First-principles data

With DFT-r2SCAN, we obtain for MgAu₃ (P6₃/mmc, No. 194) a volume of 17.3 Å³/atom. In the lab, MgAu3 (Cmcm) shows a volume of 16.92 Å³/atom (diffraction).
With r²SCAN+rVV10, we obtain for Ag₂CdSiSe₄ (I-4, No. 82) a formation energy of -0.42 eV/atom.
With DFT (LDA), we obtain for GaMo₄S₈ (F-43m, No. 216) a reflectance at 58.4 nm by TDDFT of 23.5 %, a reflectance at 30.4 nm by TDDFT of 0.64 %, a depth of absorption at 58.4 nm by TDDFT of 9.2 nm and a depth of absorption at 30.4 nm by TDDFT of 16.0 nm.
Calculations on SC16 GaAs with DFT-r2SCAN yield a magnetic moment of 0.00 μB/atom.
Calculations on YSnF7 (P21) with DFT-r2SCAN yield an electronic permittivity by r2SCAN of 2.15.
Calculations on the (0 2 1) facet of Hf₃GeC (Cmcm, No. 63) with DFT-r2SCAN yield a surface energy of 2.33 J/m2.
Calculations on scheelite-type LuVO4 (I41/a) (temperature: 300, grain: 20) with Boltzmann equation in r²SCAN yield a mean lattice thermal conductivity at 300 K by the Boltzmann equation in r2SCAN of 6.29 W/(m K), a lattice thermal conductivity in its worst direction at 300 K by the Boltzmann equation in r2SCAN of 5.42 W/(m K), a ratio of the best direction's lattice thermal conductivity to the worst's at 300 K by the Boltzmann equation in r2SCAN of 1.24, a mean width of the phonons, as a share of their frequency, at 300 K by the Boltzmann equation in r2SCAN of 1.81 %, a share of the lattice thermal conductivity that is tunnelling between modes at 300 K by the Boltzmann equation in r2SCAN of 5.73 % and a mean lattice thermal conductivity in r2SCAN at 300 K in grains of 20 nm of 2.92 W/(m K). Experiment gives LuVO4 (zircon type, I41/amd) a thermal conductivity of 9.77 W/(m K) (along c).
Calculations on ordered MgSn₀.₅Ge₀.₅P₂ (I-4, No. 82) with r²SCAN+rVV10 yield a magnetic moment of 0.00 μB/atom.
Calculations on LiVO(PO4) (Pnma) with r²SCAN+U yield a formation energy of -2.58 eV/atom.
With DFT-r2SCAN, we obtain for the (11-2) surface of FeSiB (C2/m) a work function of 4.80 eV.
With DFT-HSE06, we obtain for BiBO3 (P21/c) a magnetic moment of 0.00 μB/atom.
With DFT-r2SCAN, we obtain for IrAl₃ (P6₃/mmc, No. 194) a shear modulus of 63 GPa and a Young's modulus of 168 GPa.
With DFT-r2SCAN, we obtain for Cu₃Ga (P6₃/mmc, No. 194) a resistivity at 300 K of 5.0 μΩ cm.
With DFT-r2SCAN, we obtain for GdCdSn (P63/mmc) a magnetic moment of 0.00 μB/atom.
With anisotropic Eliashberg theory in PBEsol, we obtain for face-centered cubic Zr a superconducting temperature by anisotropic Eliashberg theory of 12.1 K. In experiments on Zr (P63/mmc), the superconducting temperature is 0.55 K (zero field).
With DFT-r2SCAN, we obtain for Li₃YMg₄ (Im-3m, No. 229) a largest atomic moment of 0.58 μB, a magnetisation of 0.14 T and a size of the spin polarisation at Fermi level of 36 %.
With r²SCAN, from the optical spectrum, we obtain for Ti₆Ga₂C (P4/mmm, No. 123) a plasma energy of the free electrons of 2.66 eV.
With DFT-PBEsol, we obtain for LaMgGa (P-62m) a formation energy of -0.48 eV/atom.
Calculations on the (12-32) facet of Cs₈NaAu₆ (R-3, No. 148) with DFT-PBEsol yield a surface energy of 0.17 J/m2.
With r²SCAN+rVV10, we obtain for the (0 1 0) facet of In₂Te₂S (Cc, No. 9) a surface energy of 0.41 J/m2.
Calculations on monoclinic Gd₂SiO₅ with DFT-r2SCAN yield a formation energy of -3.57 eV/atom.
Calculations on Sc₂SiO₅ (P2₁/c, No. 14) with DFT-r2SCAN yield a formation energy of -3.54 eV/atom.
With DFT-r2SCAN, we obtain for BiNb₂O₆F (Imma, No. 74) (remark: with spin-orbit coupling) an energy above competing phases of 97 meV/atom.
With r²SCAN, with independent particles, we obtain for cubic perovskite BaNbO₃ a film's extinction coefficient k at 365 nm of 0.08 and a film's refractive index n at 365 nm of 1.77.